First-principles data

tetragonal In (space group I4/mmm)
functional: PBEsol
atomic volume: 25 A^3/atom
measured: volume = 26.14 Å³/atom (diffraction)

orthorhombic ordered Hf0.75Zr0.25O2 (space group Pmm2), Y-on-Hf substitution (site 1 of 2), 1 in 6
functional: B3LYP
remark: doubtful
total spin magnetic moment of the cell: 1 Bohr magnetons

tetragonal Ti2NbN3 (titanium niobium nitride) (space group I4/mmm), W-on-Nb substitution, 1 in 5
functional: r²SCAN
DOS near E_F (about ±0.4 eV): 0.430 states/eV per atom

monoclinic Ge11Si4C (space group Pm), neutral vacancy on the Si sublattice (site 1 of 4), 32-atom cell, from the pure elements
functional: MACE-MPA-0 (machine-learned potential)
E_form: 1.6 eV

rhombohedral Sc2In2AlN5 (scandium indium aluminum nitride) (space group R3m), neutral vacancy on the In sublattice (site 2 of 2), 40-atom cell
functional: PBEsol
mean radial displacement of the defect's first coordination shell (positive outward): 0.102 angstrom
largest displacement of a host atom: 0.141 angstrom

beta-HgS (space group F-43m), (1 1 0) face, 4.2 Å film
functional: PBE
electron affinity: 4.3 eV

trigonal AlBNP (space group P3m1), Ga-on-Al substitution, 1 in 9
functional: PBE+D3(BJ)
substitutional energy: 1.5 eV

rhombohedral Pt2Bi3Sb (platinum bismuth antimonide) (space group R-3)
functional: PBEsol
lattice constant a: 9.285 angstrom
cell parameter along the c axis: 11.85 angstrom

wurtzite GaSb, (11-20) face, 6.5 Å film
functional: revPBE+D3(BJ)
electron affinity: 4.3 eV
measured: GaSb (zinc blende, F-43m): electron affinity = 4.06 eV

trigonal Ga3Al3P5As (space group P3m1)
functional: PBEsol
lattice constant a: 3.870 angstrom
cell parameter along the c axis: 19.13 angstrom

trigonal NbWMo intermetallic (space group P3m1), neutral vacancy on the W sublattice, 27-atom cell, from the pure elements
functional: PBEsol
E_form: 4.2 eV

tetragonal GeSi5 (space group I-4m2)
functional: PET-OMat-S (machine-learned potential)
formation energy from the elements: 0.0 eV atom⁻¹

delta′-Ti2N, (1 0 1) face, 11.2 Å film
functional: r²SCAN
D(E_F): 0.689 states/eV per atom

L12 PdNi3 (space group Pm-3m)
functional: PBE
DOS near E_F (about ±0.4 eV): 1.536 states/eV per atom
DOS spin polarization near E_F: -66.26 %
maximum spin magnetic moment on a single atom: 0.725 Bohr magnetons

rhombohedral Be3CdS2Te2 (space group R3m), neutral Cd on the Te site (site 1 of 2), 32-atom cell, from the pure elements
functional: MACE-MPA-0 (machine-learned potential)
E_form: 2.8 eV

trigonal GeSSe (space group P-3m1), neutral vacancy on the Se sublattice, 54-atom cell, from the pure elements
functional: PET-OMat-S (machine-learned potential)
remark: doubtful: it includes the strain energy of another functional's geometry
E_form: 0.1 eV